First-principles data

r2SCAN predicts that cubic antiperovskite Fe3ZnC has a mean atomic volume of 11.1 Å³ per atom.

HISS gives WC-type ZrS (P-6m2) (+2% biaxial strain in the (10-10) plane, other dimensions held) (remark: without LO-TO splitting) an ω_max(Γ) of 322 cm-1.

r2SCAN gives Mg2SeTe (R3m) (-1.2% biaxial strain in the (0001) plane) an energy relative to the unstrained structure of 2.180 meV/atom and an average in-plane stress (tensile positive) of -0.976 GPa.

Experimentally, unstrained CuSbS2 (Pnma) has a band gap of 1.5 eV (approximate). HSE06 predicts that chalcostibite CuSbS2 (uniaxially strained by +1.2% along [100]) has a calculated energy band gap of 1.67 eV.

PBEsol gives Hf4ZnCu (P4/mmm, no. 123) an elastic modulus C33 of 154.8 GPa, an elastic modulus C44 of 76.82 GPa, a directionally averaged bare plasma frequency of 3.677 eV, a ħω_p,ab of 3.998 eV, a c-axis Drude plasma frequency of 2.933 eV and a ρ0λ averaged over transport directions of 13.87 10⁻¹⁶ Ω m².

HSE06 predicts that IrNiCu2 (P4mm, no. 99) has a frequency of the lowest Γ-point optical mode (negative values denote imaginary frequencies) of 103.1 cm-1.

MN15 gives KRb3Sr4Bi4 (I4mm, no. 107) (+3.6% equibiaxial strain in (001), other strain components zero) a calculated energy band gap of 1.68 eV.

PBEsol gives TiHfCN (I-4m2, no. 119) a frequency of the lowest Γ-point optical mode (negative values denote imaginary frequencies) of 167.5 cm-1, a basal-plane ρe-ph at room temperature of 16.15 μΩ cm, a phonon contribution to the c-axis resistivity at room temperature of 25.12 μΩ cm, an electron-phonon coupling constant λ of 0.448 and a mean free path le of conduction electrons at room temperature of 6.561 nm.

HSE06 gives TlGeP (P3m1, no. 156) an elastic modulus C33 of 133.8 GPa, an elastic modulus C44 of 32.25 GPa, a ν (Hill average) of 0.246, a polycrystalline P-wave velocity of 4.039 km/s, an isotropic aggregate VS of 2.346 km/s and a Debye characteristic temperature from elastic data of 262.0 K.

Experimentally, Cs2S (Pnma) has a formation enthalpy of -360 kJ/mol (298 K). r2SCAN+D3(BJ) predicts that Cs2S (Fm-3m, no. 225) has a ΔHf of -1.29 eV atom⁻¹.

PBEsol predicts that MgHg2S3 (Cc, no. 9) (uniaxially strained by +1.2% along [010]) has a mean atomic volume of 24.4 Å³ per atom.

PBEsol0 gives Zr2PbGeS6Se2 (Cm, no. 8) (pressurized to 6 GPa) a calculated energy band gap of 1.43 eV.

PBEsol gives Na2FeO2 (P-3m1, no. 164) (remark: not the ground state) a mean atomic volume of 14.2 Å³ per atom.

PET-MAD-S 1.6+D3(BJ) (machine-learned potential) gives RbKBr2F2 (Cmcm, no. 63) (-1.5% isotropic strain within the (100) plane) a mean atomic volume of 24.3 Å³ per atom.

PET-OMAD-S (machine-learned potential) predicts that Ta3NbAsSb3 (Cm) has a shear modulus (VRH average) of 71.64 GPa, a Hill-averaged Young's modulus of 185.5 GPa, a ν (Hill average) of 0.295, a polycrystalline P-wave velocity of 4.671 km/s, an isotropic aggregate VS of 2.520 km/s and a Debye characteristic temperature from elastic data of 309.6 K.

WC predicts that MgRhZn (Pm, no. 6) has an electronic density of states near the Fermi level (within about 0.2 eV) of 0.331 states/eV per atom.

HSEsol gives Rb2Cu2HfS4 (C222) a calculated direct gap Eg,dir of 3.489 eV.

MACE-MPA-0 (machine-learned potential) gives TiHfC2 (R-3m, no. 166) a mean atomic volume of 11.5 Å³ per atom.

In experiments on CuI (F-43m) at ambient pressure, the volume is 27.74 Å³/atom (diffraction). GFN1-xTB (tight binding) gives gamma-CuI (F-43m, no. 216) (pressurized to 0.5 GPa) a mean atomic volume of 29.4 Å³ per atom.

HSE12s gives TaVGa (Imma, no. 74) (-0.5% isotropic strain within the (100) plane) an electronic density of states near the Fermi level (within about 0.2 eV) of 0.505 states/eV per atom, an energy relative to the unstrained structure of 0.935 meV/atom and an average in-plane stress (tensile positive) of -2.036 GPa.

r2SCAN+SOC gives Mg2La2Ag2SiGe3 (C2) a ΔHf of -0.56 eV atom⁻¹.

Experimentally, SrSiO3 (hexagonal SrSiO3) has a density of 3.65 g/cm³ (single crystal). r2SCAN predicts that SrSiO3 (P2_12_12_1, no. 19) has a volumetric mass density of 3.824 g/cc, an average nearest-neighbor distance ⟨dNN⟩ of 1.783 Å, a lattice parameter a of 4.415 Å, a b-axis lattice constant of 5.367 Å, a lattice constant c of 12.00 Å and an average distance from the Sr site to its 7 nearest neighbors of 2.665 Å.

PBEsol gives Hg3S2Te (P6_3mc, no. 186) a bulk modulus of 51 GPa.

vdW-DF3-opt2 predicts that Cu3SeS (R3, no. 146) has a mean atomic volume of 15.7 Å³ per atom.